## Cd4Hg2STe5 (space group P3m1)
TM results
theoretical bandgap: 0.00 eV

## La2MgZnN (space group P4/mmm, no. 123), pressure: 1.5 GPa
DFT-HSE06 results
theoretical bandgap: 0.00 eV

## CaAuInGa (space group C2/m, no. 12), pressure: 4.5 GPa
DFT-r2SCAN results
theoretical bandgap: 0.00 eV

## InGa2Al2P5 (space group Cm, no. 8)
DFT-r2SCAN results
softest optical mode frequency at q = 0 (negative if unstable): 72.56 cm-1
direction-averaged optical dielectric constant: 8.574
directionally averaged long-wavelength refractive index: 2.928

## fcc Pd
DFT-r2SCAN results
electron-phonon coupling strength λ: 0.383
electron mean free path (EMFP) at 300 K: 7.753 nm

## Ra3BaO4 (space group Cmmm, no. 65)
HISS+SOC results
theoretical bandgap: 3.33 eV

## Sr2ScNbO6 (space group Fm-3m, no. 225)
DFT-r2SCAN results
electron effective mass m*: 0.62 m_0

## rock-salt NaBr (space group Fm-3m), at 3 GPa
HSE06@PBE results
theoretical bandgap: 5.71 eV
lab value: NaBr (NaCl structure, Fm-3m) at ambient pressure: band gap = 7.5 eV

## CuO (space group P42/mmc, no. 131), using the AgO cell parameters
BEEF-vdW results
remark: without LO-TO splitting
top zone-centre optical mode: 309 cm-1
lab value: unstrained CuO (monoclinic (tenorite), C2/c): highest zone-centre phonon = 625 cm⁻¹ (powder, 300 K, Raman spectroscopy)

## ScNbS4 (space group P2/c, no. 13)
DFT (LDA) results
V/N: 19.8 Å3/atom

## Sb3GaN4 (space group P3m1)
DFT-r2SCAN results
remark: doubtful
enthalpy of formation: 0.46 eV atom⁻¹

## B3N2Sb (space group P-4m2, no. 115)
DFT-r2SCAN results
remark: without LO-TO splitting
top zone-centre optical mode: 1132 cm-1

## GeSi9 (space group R3m)
PET-OMat-S (machine-learned potential) results
softest optical mode frequency at q = 0 (negative if unstable): 71.62 cm-1

## CsMg4P3 (space group P4/mmm, no. 123)
DD-r2SCANH results
theoretical bandgap: 2.46 eV

## CaNi2As2 (space group I4/mmm, no. 139)
SCAN results
density of electronic states g(E) within roughly 0.2 eV on either side of the Fermi level: 0.481 states/eV per atom

## PtSSe (space group P3m1, no. 156), pressure: 4 GPa
rev-vdW-DF2 results
V/N: 18.4 Å3/atom